Simulation summary

GaAlAs2 (gallium aluminum arsenide) (space group Cm, no. 8), P1-ordered; GGA-PBE; volume: 23.6 Å³ per atom
ilmenite AgSbO3; r²SCAN; density: 6.681 g/cm³; mean distance to the nearest neighbour: 2.072 Å; lattice constant a: 5.341 Å; lattice constant c: 16.76 Å; mean distance from the Ag site to its 6 nearest neighbours: 2.536 Å [experimental value: a = 5.323, c = 16.698 Å (ilmenite, powder)]
GeSiO4 (space group C2, no. 5), +0.8% (001) biaxial strain; GGA-PBEsol; energy relative to the unstrained cell: 0.227 meV/atom; mean in-plane stress, positive in tension: 0.520 GPa
Fe3AuAlB7 (iron gold aluminum boride) (space group Pm, no. 6); rSCAN; net moment: 0.09 μB per atom
ScHf2Nb intermetallic (space group Pmm2, no. 25), -2% (001) biaxial strain; MS2; density of states within about 0.2 eV of the Fermi level: 0.923 states/eV per atom; mean Fermi velocity: 2.936 10⁵ m/s; energy relative to the unstrained cell: 10.27 meV/atom; mean in-plane stress, positive in tension: -3.772 GPa
BiFe2AlO6 (bismuth iron aluminum oxide) (space group R3, no. 146), [1-100], [0001] shear strain component = +1.2%; LDA; largest spin moment on one atom: 3.882 μB
Ca2BiTaO6 (calcium bismuth tantalum oxide) (space group Pmm2, no. 25); GGA-PBEsol; mean electron mass: 1.95 electron masses
CdHgI4, sheet; SCAN; electron affinity: 4.95 eV
MgSe (magnesium selenide) (space group P63mc, no. 186), [11-20], [1-100] shear strain component = +1.2%; GGA-PBE; mean distance to the nearest neighbour: 2.592 Å; shortest distance from Mg to its first shell of neighbours: 2.590 Å; longest distance from Mg to its first shell of neighbours: 2.599 Å
Tl2As2SnS6 (space group P-3, no. 147), +2.4% (0001) biaxial strain; GLLB-SC; mean electron mass: 0.40 electron masses
Y6AlGaN8 (yttrium aluminum gallium nitride) (space group C2/m, no. 12); SevenNet-l3i5 (machine-learned potential) (remark: without LO-TO splitting); top optical phonon: 587 cm⁻¹
LaGaO3 (space group Imma), +1.5% uniaxial strain along [001]; LDA (VWN); mean electron mass: 0.40 electron masses
NiAgCu4 (space group Pm); GGA-PBEsol; volume: 12.1 Å³ per atom
W3NbS4Se4 (space group Pm, no. 6), -1.5% [010] uniaxial strain; GFN1-xTB (tight binding); calculated band gap: 0.00 eV
B2 MnPd; SCAN (remark: doubtful: it includes the strain energy of another functional's geometry); energy of formation: -0.43 eV per atom
TaNbMo (space group P3m1), on the lattice of TaWMo; PW91; density of states within about 0.2 eV of the Fermi level: 0.894 states/eV per atom; mean Fermi velocity: 4.975 10⁵ m/s
KCuVN2 (potassium copper vanadium nitride) (space group P-4m2, no. 115), +2% [110] uniaxial strain; r²SCAN; net moment: 0.20 μB per atom
AlGaAsSb (space group R3m, no. 160), +1% (10-10) biaxial strain; GGA-PBEsol; lattice constant c: 20.70 Å; density: 4.665 g/cm³; mean distance to the nearest neighbour: 2.524 Å; shortest distance from As to its first shell of neighbours: 2.487 Å; longest distance from As to its first shell of neighbours: 2.533 Å; strain normal to the (10-10) plane: -0.636 %
YInSiMoS8 (space group I-4m2, no. 119); GGA-PBEsol; density: 3.430 g/cm³; mean distance to the nearest neighbour: 2.255 Å; lattice constant a: 8.670 Å; lattice constant c: 7.524 Å; mean distance from the Si site to its 4 nearest neighbours: 2.142 Å
Mn3IrN (manganese iridium nitride) (space group Pm-3m, no. 221), +1% (001) biaxial strain; GGA-PBEsol (remark: doubtful); volume: 10.4 Å³ per atom [experimental value: unstrained Mn3IrN (Pm-3m): volume = 11.98 Å³/atom (diffraction)]
B2 MgAg (space group Pm-3m), at 8 GPa; PBEsol+D3(BJ); density of states within about 0.2 eV of the Fermi level: 0.249 states/eV per atom; mean Fermi velocity: 13.60 10⁵ m/s
L11 CoPt (space group R-3m); r²SCAN; density of states within about 0.2 eV of the Fermi level: 0.864 states/eV per atom; mean Fermi velocity: 4.459 10⁵ m/s; spin polarisation near the Fermi level: -62.31 %; largest spin moment on one atom: 2.017 μB [experimental value: CoPt (P4/mmm): ordered moment = 1.7 μB (for Co, on a powder)]
Rb4TiPtBr12 (rubidium titanium platinum bromide) (space group P-3m1, no. 164); GGA-PBEsol; energy of formation: -1.38 eV per atom
BaSrRu2O6 (barium strontium ruthenium oxide) (space group P4/mmm, no. 123), -3% (001) biaxial strain; LDA (remark: doubtful); largest spin moment on one atom: 0.003 μB